DFT results

Within GGA-PBEsol, marcasite-type iron diphosphide is found to have a volume of 12 Å³/atom. Within PBE+D3(BJ), Zr2Se3Te (Cm) (-0.5% biaxial strain in the (100) plane) is found to have a volume of 25 Å³/atom. Within DFT-LDA, monoclinic ordered Ge₀.₅Si₀.₅O₂ (C2) (pressure: 12 GPa) is found to have a volume of 11 Å³/atom. trigonal Hf₂ZrSiO₈ (P3m1) (pressure: 8 GPa) was studied in GGA-PBEsol, where its volume equals 24 Å³/atom. Within GGA-PBE, rhombohedral Al₂NP (R3m) (ε_[0001] = -2.25%, uniaxial) is found to have a volume of 15 Å³/atom. IrNi2Si6 (P-3m1) was studied in GGA-PBE, where its volume equals 14 Å³/atom. Within PBE+D3(BJ), hexagonal ReW₂TaS₈ (P6̄m2) is found to have a volume of 18 Å³/atom. Within PBE+U, Sr2FeSi2O7 (P-421m) is found to have a volume of 15 Å³/atom. tetragonal ordered ZnS₀.₅Se₀.₅ (P4̄m2) was studied in Stillinger-Weber (force field), where its volume equals 21 Å³/atom. rhombohedral ordered SnS₀.₅Se₀.₅ (R3̄m) was studied in GGA-PBEsol, where its volume equals 25 Å³/atom. orthorhombic Nb₃TaAs₂P₂ (Pmm2) (biaxially strained by -1.2% in the (001) plane) was studied in PET-MAD-S 1.6 (machine-learned potential), where its volume equals 17 Å³/atom. cubic Rh₂CaO₄ (Fd3̄m) was studied in PET-OMat-S+D3(BJ) (machine-learned potential), where its volume equals 13 Å³/atom. In the lab, Rh2CaO4 (Pnma) shows a volume of 10.48 Å³/atom (diffraction). Within PET-OMat-S (machine-learned potential), VZrCN (P4/mmm) is found to have a volume of 11 Å³/atom. Within GGA-PBEsol, monoclinic SnPbK₂O₃ (C2) (biaxially strained by +1% in the (001) plane) is found to have a volume of 21 Å³/atom. CrTeO6 (P4/mbm) was studied in r²SCAN, where its volume equals 12 Å³/atom. cubic ZrO2 (Fm-3m) (at 7.5 GPa) was studied in GGA-PBE, where its volume equals 11 Å³/atom. As measured, ZrO2 (Fm-3m) at ambient pressure has a volume of 11.34 Å³/atom (diffraction). monoclinic silica (Cc) was studied in non-SCC DFTB (tight binding), where its volume equals 14 Å³/atom. As measured, it has a volume of 14.74 Å³/atom (diffraction). Within PET-OMat-S (machine-learned potential), trigonal AlGa₂PAs₂ (P3m1) is found to have a volume of 23 Å³/atom. YGa5N6 (P2/m) was studied in PET-OMAD-S (machine-learned potential), where its volume equals 10 Å³/atom. sulvanite-type copper vanadium selenide was studied in PBEsol+U, where its volume equals 21 Å³/atom. Within r²SCAN, trigonal CrMoW₂N₄ (P3̄m1) (ε_[0001] = -3%, uniaxial) (remark: doubtful) is found to have a volume of 9 Å³/atom. Within r²SCAN, orthorhombic ordered Sn₀.₂₅Si₀.₇₅O₂ (Pmmm) is found to have a volume of 9 Å³/atom. osbornite (titanium nitride) was studied in GGA-PBEsol, where its volume equals 9 Å³/atom. In the lab, it shows a volume of 9.51 Å³/atom (diffraction). Within PET-OMat-S+D3(BJ) (machine-learned potential), rhombohedral Ag₃AsSe₃ (R3c) (biaxially strained by +1.5% in the (0001) plane) is found to have a volume of 22 Å³/atom. Experiment gives unstrained Ag3AsSe3 (R3c) a volume of 23.06 Å³/atom (diffraction).